As measured, LiAlSe2 (Pna21) has a band gap of 3.6 eV (powder, optical band gap). When LiAlSe2 (I-42d) is calculated with hybrid DFT (HSE06), the calculated largest energy gap near the Fermi level is 3.996 eV and the calculated HOMO-LUMO energy gap ΔEHL is 3.996 eV.

When Ag6TaNbS8 (P-4m2) is calculated with HISS+SOC, the calculated largest energy gap near the Fermi level is 2.929 eV and the calculated HOMO-LUMO energy gap ΔEHL is 2.929 eV.

We ran DFT-PBEsol on Te(Cl) (6-fold site) in Cs2InCl5 (P4/mmm) (1 in 20) and found that its calculated largest energy gap near the Fermi level is 1.415 eV and its calculated HOMO-LUMO energy gap ΔEHL is 0.697 eV.

Experimentally, Sr2InSbO6 (P21/c) has an optical gap of 4.0 eV (roughly, leaving aside a weak absorption at lower energies, at room temperature, by diffuse reflectance, on a powder). When Sr2InSbO6 (C2/m) is calculated with DD-PBE0, the calculated largest energy gap near the Fermi level is 4.273 eV and the calculated HOMO-LUMO energy gap ΔEHL is 4.273 eV.

When undoped SrHfO3 (cubic perovskite, Pm-3m) is measured, the band gap is 6.1 eV. We ran hybrid DFT (HSE06) on neutral Hf(Sr) in SrHfO3 (R-3c) (40-atom cell) and found that its calculated largest energy gap near the Fermi level is 4.006 eV and its calculated HOMO-LUMO energy gap ΔEHL is 1.825 eV.

When Ca(Ga) in Ga2S2Te (I41md) (25% Ca) is calculated with B3LYP (remark: doubtful), the calculated largest energy gap near the Fermi level is 1.375 eV.

We ran hybrid DFT (HSE06) on an isolated sheet of YFeF6 and found that its calculated largest energy gap near the Fermi level is 5.258 eV, its calculated HOMO-LUMO energy gap ΔEHL is 5.258 eV and its maximum spin magnetic moment on a single atom is 4.278 Bohr magnetons.

When neutral V(O) in RaMnTeO6 (P312) (27-atom cell) is calculated with DFT (r2SCAN), the calculated largest energy gap near the Fermi level is 0.995 eV and the calculated HOMO-LUMO energy gap ΔEHL is 0.995 eV.

We ran hybrid DFT (HSE06) on neutral V(F) in alpha-cristobalite BeF2 (48-atom cell) and found that its calculated largest energy gap near the Fermi level is 6.040 eV, its calculated HOMO-LUMO energy gap ΔEHL is 3.054 eV, its total spin moment per cell is 1 Bohr magnetons and its maximum spin magnetic moment on a single atom is 0.063 Bohr magnetons.

In the lab, undoped BP (adamantine, F-43m) shows a band gap of 2.0 eV (300 K). When Cr(B) in wurtzite BP (P63mc) (1 in 36) is calculated with DFT (r2SCAN), the calculated largest energy gap near the Fermi level is 0.286 eV and the calculated HOMO-LUMO energy gap ΔEHL is 0.000 eV.

We ran BEEF-vdW on Si(Sn) in Mg2SnGeN4 (Pmn21) (1 in 4) and found that its calculated largest energy gap near the Fermi level is 1.798 eV and its calculated HOMO-LUMO energy gap ΔEHL is 1.798 eV.

When Cl substituting for O (site 2 of 4) in TeSO4 (Cc) (1 in 16) is calculated with r2SCAN+rVV10, the calculated largest energy gap near the Fermi level is 1.208 eV and the calculated HOMO-LUMO energy gap ΔEHL is 1.208 eV.